| crystal | space group | case | theory | remark | result | experimental value |
|---|---|---|---|---|---|---|
| BaAl2ZrO6 | P2_1/c | at p = 2.5 GPa | DFT (PBEsol) | - | calculated energy gap 4.0 eV | - |
| BaFeRhO6 | P312 | at p = 3 GPa | hybrid DFT (HSE06) | doubtful | maximum site-projected spin moment 2.693 μ_B | - |
| ordered SnSe0.5Te0.5 | Pmn2_1 | - | DFT (LDA) | doubtful: it includes the strain energy of another functional's geometry | enthalpy of formation -0.3 eV atom⁻¹ | - |
| K3NiO2 | P4_2/mnm | -3% biaxial strain parallel to (110) | PET-OMat-S (machine-learned potential) | - | cell volume per atom 21 Å³/atom | unstrained K3NiO2 (P41212): volume 21.34 Å³/atom (diffraction) |
| Mg2YIn3 | Cmmm | - | SG4 | - | density of states within about 0.2 eV of the Fermi energy 0.415 states/eV per atom | - |
| Co4InNi | P-6m2 | - | vdW-DF | - | magnetization M 1.2 Bohr magnetons per atom | - |
| BaCu2Si | Pmmn | lattice fixed to that of BaNi2Si | TM | - | calculated energy gap 0.0 eV | - |
| KCuPS4 | I-4 | - | DFT (r2SCAN) | doubtful | harmonic average of the effective mass of holes over crystal directions 1.067 m_0 | - |
| AgAuCdO2 | C2/c | - | DFT (r2SCAN) | doubtful | harmonic average of the effective mass of holes over crystal directions 0.449 m_0 | - |
| Cu2InAlO4 | P2/m | +1% (100) biaxial strain, out-of-plane dimension fixed | DFT (r2SCAN) | - | average nearest-neighbor distance 1.906 angstrom; distance from oxygen to the closest atom in its first coordination shell 1.858 angstrom; longest O–neighbour distance in the first coordination sphere 2.189 angstrom | - |
| CuZnS2 | P3m1 | - | PBEsol+DMFT | - | maximum PM-phase persistent d-shell moment 0.009 μ_B; largest instantaneous d-shell magnetic moment 0.326 μ_B; quasi-particle mass in units of the bare band mass 1.002 | - |
| AgAlS2 | P3m1 | [11-20] axis strained uniaxially by +0.5% | WC | - | strain energy 0.151 meV/atom; longitudinal stress in uniaxial tension (+) or compression (−) 0.514 GPa | - |
| HfW2S8 | P-3m1 | - | vdW-DF2 | - | enthalpy of formation -0.8 eV atom⁻¹ | - |
| Sr3Y2Cu2O5Se2 | I4/mmm | - | DFT (PBEsol) | - | cell volume per atom 17 Å³/atom | - |
| AgPbSeF | P4/nmm | -1% biaxial strain parallel to (001) | DFT (PBEsol) | - | cell volume per atom 19 Å³/atom | - |
| Ti2TaFe | P4/mmm | - | MACE-MPA-0 (machine-learned potential) | without LO-TO splitting | highest Γ-point phonon frequency 280 cm^-1 | - |
| S | P21/c | -1.2% uniaxial strain along [001] | r²SCAN+D3(BJ) | - | electron effective mass 0.81 m_0 | - |
| CeNi | Pm-3m | - | optB86b-vdW | - | cell volume per atom 19 Å³/atom | - |
| ordered InSe0.5S0.5 | P-6m2 | +2% (0001) biaxial strain, out-of-plane dimension fixed | B3LYP | - | calculated Eg (direct) 1.280 eV | - |
| PdNiSi | P4/nmm | - | vdW-DF2 | - | cell volume per atom 14 Å³/atom | - |
| Cu2GeTe3 | Cm | chemically ordered, Imm2 | DFT (r2SCAN) | - | density of states within about 0.4 eV of the Fermi energy 0.196 states/eV per atom | - |
| Cu2HfSe3 | C2/m | - | DFT (r2SCAN) | - | enthalpy of formation -0.9 eV atom⁻¹ | - |
| C2H4FNS | P-1 | at 2 GPa | rev-vdW-DF2 | - | cell volume per atom 10 Å³/atom | - |
| SrBa3Ti4O12 | Amm2 | lattice fixed to that of SrPb3Ti4O12 | HSE12 | - | calculated energy gap 3.8 eV | - |
| ScTi3N4 | P6_3/mmc | - | hybrid DFT (HSE06) | - | enthalpy of formation -1.9 eV atom⁻¹ | - |
| SrCaSn2O6 | P4/mmm | - | hybrid DFT (HSE06) | - | enthalpy of formation -2.2 eV atom⁻¹ | - |
| ordered Si0.5Ge0.5O2 | Cmmm | - | PBEsol0 | - | calculated energy gap 5.6 eV | - |
| Sr4Bi3SbO14 | C2/m | - | DFT (PBEsol) | - | cell volume per atom 15 Å³/atom | - |
| Lu2Hf2O7 | C2/m | - | LAK | doubtful: it includes the strain energy of another functional's geometry | enthalpy of formation -3.9 eV atom⁻¹ | - |
| Hf3Zr3Ru4Ir2 | P4/mmm | - | HSEsol | - | cell volume per atom 17 Å³/atom | - |
| Ba2HgMoO6 | Fm-3m | - | DFT (PBEsol) | - | Poisson's ratio νH in the Hill approximation 0.380; speed of sound (longitudinal, polycrystalline) 4.792 km/s; speed of sound (shear waves, polycrystal) 2.109 km/s; ΘD (elastic) 288.4 K | - |
| In2SSe2 | R3m | lattice fixed to that of Sb2SSe2 | evGW@r²SCAN | - | calculated energy gap 1.1 eV | - |